compound	space group	functional	computed bandgap [eV]	experiment
Cd4FO3	Pmn21	HSE	0.00	-
AgCu4O12P3	C2/c	r²SCAN	1.08	-
Cs2GdLaO4	P-3m1	r²SCAN	3.28	-
B1 InP	-	HSE	0.00	InP (cubic (-43m), F-43m): band gap 1.35 eV
AlAs2CsRb2	Ibam	HSE	1.01	-
Sr2Cu3O2Se2	I4/mmm	r²SCAN	0.00	-
Cu2GaInNi2Ti2	P-4m2	r²SCAN	0.00	-
Cr2Na3NiS6	C2/m	HSE	0.84	-
B4ReU	Cmmm	r²SCAN	0.00	-
Ag2Cu3In8	Cmmm	r²SCAN	0.00	-
Co3La4O10	P21/c	r2SCAN+U	0.00	-
Br6Na2Nb	R-3	HSE	1.39	-
C2Ca3Ni6Pt	R-3m	HSE	0.00	-
YCI	C2/m	HSE	0.00	band gap 0 eV (a metal, no gap)
Pd4Th3	R-3	r²SCAN	0.00	-
Fr2H6Pt	Fm-3m	HSE	4.87	-
Ba2Ga7Pt12	P-6	r²SCAN	0.00	-
H4LuNO7P2	P21/c	HSE	6.96	-
Cl6InK2V	P-1	HSE	1.71	-
AgLa8	I4/mmm	r²SCAN	0.00	-
P2RaSr2	P-3m1	r2SCAN+rVV10	1.69	-
AsCuSe2	Pnma	HSE	0.93	-
CaRhSb2	R3m	r2SCAN+rVV10	0.00	-
Bi2S6Sr5Te2	P-3m1	HSE	1.60	-